Simulation summary

crystal & symmetry & case & functional & remark & result & experimental value \\
\hline
Th5Cu6 & Cmmm, No. 65 & - & DFT-r2SCAN & - & ΔEf -0.14 eV per atom & - \\
PdSe & P4_2/mmc, No. 131 & - & DFT-HSE06 & - & calculated minimum direct band gap 0.64 eV; calculated fundamental gap including spin–orbit effects 0.13 eV & PdSe (P42/m): band gap = 0.2 eV (thermal gap) \\
Fe11TiO16 & Pnnm, No. 58 & - & r2SCAN+U & - & mass density 5.04 g/cm³; decomposition energy ΔEd (compound minus competing phases) 4 meV per atom & - \\
Tm4BS3 & R-3m, No. 166 & - & DFT-r2SCAN & - & ΔEf -1.77 eV per atom & - \\
AgZnMn4Se8 & F-43m & - & DFT-r2SCAN & - & mass density 5.54 g/cm³; decomposition energy ΔEd (compound minus competing phases) 17 meV per atom; cohesive energy (E_coh) 3.36 eV per atom; DOS(EF) 0.31 per eV per atom & - \\
ZrIrSb & F-43m & - & G0W0 with spin-orbit coupling & - & calculated bandgap energy 1.75 eV & optical gap = 1.9 eV (diffuse reflectance) \\
Ga2SiTe & I-42d & - & HSE06+D3, of the electrons alone, at long wavelengths & - & Δn 0.030; index of refraction 3.359 & - \\
La4As2Br3 & P-3m1, No. 164 & - & vdW-DF-cx & - & atomic volume 30.4 A^3/atom & - \\
Sr4Fe4O11 & Cmmm & - & DFT-r2SCAN & - & incompressibility 150 GPa & - \\
ottemannite Sn2S3 & - & - & r2SCAN+rVV10 & - & incompressibility 30 GPa & - \\
NaGdTiO4 & Pbcm & - & DFT-r2SCAN & - & magnetization M 0.00 μ_B/atom & - \\
Ce2ZnAs4 & Cmm2 & - & r2SCAN+rVV10 & the magnetic order is undecided & magnetization M 0.00 μ_B/atom & - \\
HgTe & F-43m & - & r2SCAN+rVV10 & - & magnetization M 0.00 μ_B/atom & - \\
Ag2S3 & Fdd2 & - & PBEsol, with the gap widened to HSE06's & - & optical dielectric constant ε∞ with the gap opened to match HSE06 5.5; total (electronic + ionic) dielectric constant with the gap shifted to that of HSE06 7.9 & - \\
RbYP4O12 & C2/c, No. 15 & - & DFT-HSE06 & - & calculated minimum direct band gap 7.62 eV & - \\
MgZnTe2 & P-4m2, No. 115 & pair: Mg Zn & a learned potential & - & lowest two-atom swap energy from a machine-learned potential (MLIP-relaxed cells, no DFT relaxation) -0.06 eV; ΔE of the lowest-energy other atomic arrangement vs. the reference crystal by machine-learning force field (minimal cells, or any cell if clearly more stable than the reference, MLFF-relaxed and not DFT-relaxed) -11 meV per atom & - \\
Nb2Mn3Al & P6_3/mmc, No. 194 & - & DFT-r2SCAN & - & magnetization M 0.00 μ_B/atom & - \\
Tc2PdPt8 & C2/m & - & DFT-r2SCAN & - & G 104 GPa; elastic modulus (E) 277 GPa & - \\
(111)-oriented NbVB3 surface & Cmcm, No. 63 & - & DFT-r2SCAN & - & γ_surf 2.72 J m-2 & - \\
(001)-oriented Pb3Tb14Se24 surface & C2, No. 5 & - & r2SCAN+rVV10 & 4f levels left out & valence band maximum below the vacuum level 5.33 eV & - \\
CaNiRuB2 & C2/c, No. 15 & - & DFT-r2SCAN & - & incompressibility 143 GPa & - \\
NbTe5 & Cmcm, No. 63 & - & r2SCAN+D4 & - & mass density 6.18 g/cm³; decomposition energy ΔEd (compound minus competing phases) 59 meV per atom; DOS(EF) 0.39 per eV per atom & - \\
Tl3NbSe4 & I-43m, No. 217 & - & DFT-HSE06 & - & calculated bandgap energy 2.61 eV & - \\
In3VO6 & R-3, No. 148 & - & r2SCAN+U & - & atomic volume 12.4 A^3/atom & - \\